Q: What does optB88-vdW give for greenockite (cadmium sulphide) (remark: without LO-TO splitting)?
A: The highest phonon wavenumber at q = 0 (without LO–TO splitting) is 286 1/cm.
In the lab, CdS (F-43m) shows a highest zone-centre phonon of 246 cm⁻¹ (film, 4.1 nm, 100 K, in situ resonant Raman).

Q: What does vdW-DF-cx give for CuAs2O4 (P42/mbc) (remark: without LO-TO splitting)?
A: The highest phonon wavenumber at q = 0 (without LO–TO splitting) is 741 1/cm.
Experimentally, CuAs2O4 (P42/mbc) has a highest zone-centre phonon of 806.4 cm⁻¹ (tetragonal trippkeite (schafarzikite type), 295 K, Raman spectroscopy).

Task: estimate the revPBE+D3 result for KI (Fm-3m) (remark: without LO-TO splitting).
Answer: highest phonon wavenumber at q = 0 (without LO–TO splitting) 105 1/cm
Measurements on KI (Fm-3m) find a highest zone-centre phonon of 101 cm⁻¹ (film, far-infrared transmission).

Task: estimate the PBE0 result for InTe (Fm-3m) (remark: without LO-TO splitting).
Answer: highest phonon wavenumber at q = 0 (without LO–TO splitting) 80 1/cm